crystal & symmetry & system & theory & remark & result & lab value \\
\hline
CoRh2 & C2/m & ε = +1.5% along [010], all other strain components zero & MACE-MPA-0 (machine-learned potential) & - & strain energy per atom 3.902 meV/atom; axial stress under uniaxial loading (tensile positive) 6.106 GPa & - \\
C10H8I2N2Pt & C2/c & - & HSE06+D3 & - & atomic volume 13 Å3/atom & volume 13.24 Å³/atom (295 K, diffraction) \\
HfO8Sn3 & Cmmm & under biaxial strain of -2.25% in the (100) plane & MACE-MPA-0+D3(BJ) (machine-learned potential) & - & strain energy per atom 19.40 meV/atom; mean in-plane stress σ_∥ (positive = tensile) -11.77 GPa & - \\
HfSe2Te6TiZr2 & P1 & - & r2SCAN+D3(BJ)-ATM & doubtful: it includes the strain energy of another functional's geometry & E_f -1.1 eV/atom & - \\
NiPt5Sb & P4/mmm & - & PBEsol & - & net magnetization 0.0 Bohr magnetons per atom & - \\
Pd5TeV & P4/mmm & uniaxially strained by +0.75% along [001] & r²SCAN & - & DOS near E_F (about ±0.4 eV) 0.723 states/eV per atom; maximum atom-resolved spin moment 1.892 Bohr magnetons & - \\
SrCaMgH6 & P3m1 & - & PBEsol & - & frequency of the lowest Γ-point optical mode (negative values denote imaginary frequencies) -409.7 1/cm; average ε_∞ 5.267; orientationally averaged refractive index in the long-wavelength limit 2.295; optical birefringence (extraordinary minus ordinary) 0.045 & - \\
MoSn4 & I-42m & - & optPBE-vdW & doubtful: it includes the strain energy of another functional's geometry & E_f 0.2 eV/atom & - \\
CaO3Se & P21/c & - & PBEsol & - & atomic volume 14 Å3/atom & - \\
HfTa2Pt2S10 & C2/m & +3% biaxial strain in the (001) plane & BEEF-vdW & - & DOS near E_F (about ±0.4 eV) 0.330 states/eV per atom & - \\
S & Pnnm & - & r2SCAN+D3(BJ) & - & unit-cell parameter a 4.628 Å; cell parameter along the b axis 9.111 Å; unit-cell parameter c 14.53 Å; D_calc 2.085 g/cm³; average nearest-neighbor distance 2.049 Å; min. S–1NN distance 2.048 Å & a = 4.725, b = 9.104, c = 14.532 Å (diffraction, on the paper's own axes), density 2.036 g/cm³ (S12 (orthorhombic)) \\
Ba3IrO6 & C2/m & under biaxial strain of -1.2% in the (010) plane & PBEsol & - & atomic volume 16 Å3/atom & - \\
BaCu2P2 & I4/mmm & - & PET-OMat-S (machine-learned potential) & without LO-TO splitting & highest Γ-point phonon frequency 268 1/cm & - \\
K2Rb2SiSnZn2 & Amm2 & - & r²SCAN & - & harmonic mean of the directional hole effective masses 1.110 m0 & - \\
HfO & P-62m & -3% uniaxial strain along [11-20] & HSE12s+SOC & - & theoretical minimum direct band gap 0.491 eV & - \\
BGaN2 & P3m1 & under biaxial strain of -2% in the (0001) plane & MACE-MPA-0 (machine-learned potential) & - & atomic volume 8 Å3/atom & - \\
GeNY3 & Pm-3m & - & N12 & - & atomic volume 20 Å3/atom & - \\
ordered BBr1.5I1.5 & Pm & at p = 4 GPa & DD-RSH-CAM & - & theoretical band gap 4.1 eV & - \\
Br2HfSe & R3m & - & PBEsol & doubtful: it relaxed to a cell whose proportions differ from the given one's by over 8% & elastic constant C13 8.05 GPa; elastic constant C33 13.87 GPa; elastic constant C44 8.78 GPa; Voigt-Reuss-Hill Poisson ratio ν_VRH 0.308; speed of sound (longitudinal, polycrystalline) 2.261 km s⁻¹; polycrystalline shear wave velocity 1.192 km s⁻¹ & - \\
Cu2RuSc4Zn & R-3m & constrained to the Sc4RuPd2Zn lattice & HSEsol & - & DOS near E_F (about ±0.2 eV) 0.511 states/eV per atom & - \\
CuGa2Te4 & Fmm2 & - & r2SCAN+rVV10 & - & atomic volume 29 Å3/atom & - \\
AlBrS & R3m & - & r2SCAN+D3(BJ) & - & theoretical band gap 2.9 eV & - \\
Co6IrPtSi4 & Pm & - & PBEsol & - & atomic volume 11 Å3/atom & - \\
AgO8P2Rh & C2/m & (001) in-plane biaxial strain of +3%, no out-of-plane cell relaxation & PBEsol & - & DOS near E_F (about ±0.4 eV) 0.538 states/eV per atom; maximum atom-resolved spin moment 0.000 Bohr magnetons & - \\
Be4Mg2SeTe5 & Cm & - & r²SCAN & - & atomic volume 25 Å3/atom & - \\
Ag2S4SnZn & P-42c & - & mBEEF & doubtful: it includes the strain energy of another functional's geometry & E_f -0.4 eV/atom & - \\
Al2Cd2Se3Te2 & P-3m1 & under biaxial strain of +1.5% in the (0001) plane & r2SCAN+D3(BJ) & - & theoretical band gap 1.4 eV & - \\
CGe6Si5 & Pm & at p = 3 GPa & rMS-RPBEl & - & DOS near E_F (about ±0.4 eV) 0.057 states/eV per atom & - \\
Na2PtS2 & Immm & uniaxially strained by -0.8% along [010] & HSE06 & - & theoretical minimum direct band gap 2.712 eV; harmonic mean of the directional hole effective masses 1.036 m0; strain energy per atom 0.403 meV/atom; axial stress under uniaxial loading (tensile positive) -0.635 GPa & - \\
HgMgTe6Zn4 & P3m1 & - & LDA & - & harmonic mean of the directional hole effective masses 0.223 m0 & - \\
FeRhNi4 & Amm2 & +2% biaxial strain in the (001) plane & BEEF-vdW & - & net magnetization 1.0 Bohr magnetons per atom & - \\
In3GaAs2Sb2 & Amm2 & +2% biaxial strain in the (010) plane, other dimensions held & r2SCANh & - & theoretical band gap 0.2 eV & - \\